Computed values

In the lab, unstrained C4H10N2O4 (P212121) shows an optical gap of 5.1 eV (single crystal, UV-vis absorbance and diffuse reflectance edge). At the HSE06+D3 level, C4H10N2O4 in P212121 (-1.5% biaxial strain in the (001) plane) shows a calculated smallest valence-to-conduction band gap at the same k-point of 6.726 eV and a mh* (harmonic average over directions) of 4.715 mₑ.